Computed values

formula & space group & method & atomic volume at room temperature with phonon contributions (PBEsol) [A^3/atom] & observed \\
\hline
ScAuGe & P63mc & PBEsol, at 300 K with vibrations & 18.42 & volume 18.34 Å³/atom (diffraction) \\